## HfSTe in R3m, constrained to the MoSTe lattice
PBE+D3(BJ) results
elastic stiffness c44: 24.95 GPa

## VMoGe4 in Pmc2_1
rSCAN results
DOS near EF (about ±0.4 eV): 0.436 states/eV per atom

## ordered ZnSe0.5Te0.5 in R3m
PET-MAD-S 1.6+D3(BJ) (machine-learned potential) results
bulk modulus B: 55 GPa

## TiSi in Cmmm
PBEsol results
remark: without LO-TO splitting
maximum zone-center phonon frequency (no LO-TO splitting): 365 cm^-1

## SiO2 in C2/c, uniaxial strain ε = +1.6% along [001]
BKS (force field) results
remark: doubtful: it relaxed to a cell whose proportions differ from the given one's by over 8%
energy relative to the unstrained structure: 0.826 meV/atom
uniaxial normal stress (compression negative): 1.228 GPa

## HfZr3Ti2N6 in P-3m1, uniaxial strain ε = +2% along [11-20]
PBEsol results
average volume per atom: 11.0 Å^3/atom

## TiGeO4 in Pnc2, constrained to the SnGeO4 lattice
PBE results
lowest zone-center optical phonon frequency (negative if imaginary): 95.57 cm^-1
one-third of the trace of the high-frequency dielectric tensor: 6.422
long-wavelength refractive index n∞ averaged over polarisation directions: 2.534

## ordered Ge0.5Si0.5O2 in C2, +1% biaxial strain parallel to (010)
MACE-MPA-0 (machine-learned potential) results
energy relative to the unstrained structure: 0.897 meV/atom
half-trace of the in-plane stress tensor (compression negative): 0.863 GPa

## WTe2, sheet, -0.5% biaxial strain in its plane
PBEsol results
ionization energy: 4.74 eV

## ZrMoSe4 in P-6m2
r2SCAN+rVV10 results
formation energy: -1.00 eV/atom

## Ba2CoMoO6 in Fm-3m, +2% (001) biaxial strain, out-of-plane dimension fixed
PBEsol results
DOS near EF (about ±0.2 eV): 0.445 states/eV per atom
degree of spin polarisation around EF: -99.99 %
maximum site-projected spin moment: 2.561 Bohr magnetons
energy relative to the unstrained structure: 8.783 meV/atom
half-trace of the in-plane stress tensor (compression negative): 5.664 GPa
experiment: unstrained Ba2CoMoO6 (Fm-3m): ordered moment = 2 μB (for Co, 4 K, neutron diffraction)

## AgO in P4_2/mmc, +1.6% (001) biaxial strain, out-of-plane dimension fixed
r2SCAN results
DOS near EF (about ±0.2 eV): 0.433 states/eV per atom
average electron speed at the Fermi level: 3.611 10⁵ m/s
energy relative to the unstrained structure: 4.558 meV/atom
half-trace of the in-plane stress tensor (compression negative): 3.382 GPa

## YScInN3 in Cmmm
PBE results
remark: doubtful: it includes the strain energy of another functional's geometry
formation energy: -1.05 eV/atom

## Cs3GaP2 in C2/c
WC results
remark: doubtful
directionally averaged hole effective mass (harmonic mean): 2.092 m₀

## HfGeSi2O8 in P3m1, pressure: 1.5 GPa
r2SCAN results
effective mass of electrons: 0.62 m₀

## InGaAlP3 in P3m1, constrained to the InGaAlAs3 lattice
revTPSS results
calculated direct gap Eg,dir: 0.746 eV

## AlSb in Cmcm
PBEsol+D3(BJ) results
remark: doubtful: it relaxed to a cell whose proportions differ from the given one's by over 8%
average volume per atom: 21.7 Å^3/atom
experiment: AlSb (F-43m): volume = 28.86 Å³/atom (diffraction)

## rock salt InN in Fm-3m, -0.75% biaxial strain parallel to (001)
GFN1-xTB (tight binding) results
average volume per atom: 14.2 Å^3/atom
experiment: unstrained InN (P63mc): volume = 15.39 Å³/atom (diffraction)

## ScIn3O6 in R3, uniaxial strain ε = -2% along [11-20]
LDA results
effective mass of electrons: 0.28 m₀

## Co7Ni in Pmm2, -0.75% biaxial strain parallel to (001)
r2SCAN results
DOS near EF (about ±0.2 eV): 0.764 states/eV per atom
degree of spin polarisation around EF: -68.53 %
maximum site-projected spin moment: 1.831 Bohr magnetons
energy relative to the unstrained structure: 1.321 meV/atom
half-trace of the in-plane stress tensor (compression negative): -2.851 GPa

## Si-I
PBEsol results
GH: 61.59 GPa
Young's modulus E in the Hill approximation: 151.6 GPa
relative energy E_rel (reference: Cmcm structure): -93.40 meV/atom
Poisson's ratio (Voigt–Reuss–Hill average): 0.231
empirically predicted hardness HV: 9.301 GPa
experiment: shear modulus = 64 GPa (300 K), Young's modulus = 160 GPa (diamond), Poisson's ratio = 0.27 (298 K), Knoop hardness = 1150 kgf/mm², or 11.28 GPa (diamond, 300 K)

## ordered Sc0.75Ga0.25N in P4/mmm, constrained to the Sc3InN4 lattice
PBE results
calculated VBM–CBM gap: 0.34 eV

## TiS2 in P-3m1, uniaxial strain ε = +2.4% along [1-100]
PBE+D3(BJ) results
lowest zone-center optical phonon frequency (negative if imaginary): 153.9 cm^-1

## Co2Al5 in P63/mmc, +1.5% biaxial strain in the (0001) plane
PET-OMAD-S (machine-learned potential) results
average volume per atom: 13.7 Å^3/atom
experiment: unstrained Co2Al5 (P63/mmc): volume = 13.67 Å³/atom (diffraction)

## CoNi4Si10 in R-3m, -2.4% biaxial strain in the (0001) plane
BLYP results
DOS near EF (about ±0.4 eV): 0.213 states/eV per atom

## TiNb5CN5 in P3m1, at 8 GPa
PBEsol results
DOS near EF (about ±0.4 eV): 0.418 states/eV per atom

## MnSnO4 in Cmmm
HSE06 results
maximum site-projected spin moment: 3.050 Bohr magnetons

## ZrCr4In8 in Fmm2
PBE results
calculated Eg sampled on the k-grid (possibly larger than the full-zone gap, set to 0 when less than 0.1 eV): 0.00 eV

## diamond-cubic Ge, pressure: 1.5 GPa
LDA results
bulk modulus B: 80 GPa
experiment: Ge (diamond, Fd-3m) at ambient pressure: bulk modulus = 75 GPa (single crystal, adiabatic)

## SnSi2 in I4/mmm, pressure: 3 GPa
PW91 results
remark: doubtful: it includes the strain energy of another functional's geometry
ΔH relative to Imma: 206.6 meV/atom

## HgCdSe2 in P63mc
Stillinger-Weber (force field) results
bulk modulus B: 53 GPa

## zinc blende GaN in F-43m
GW (G₀W₀@PBE) results
calculated VBM–CBM gap: 2.75 eV
experiment: band gap = 3.3 eV (zincblende, 0 K)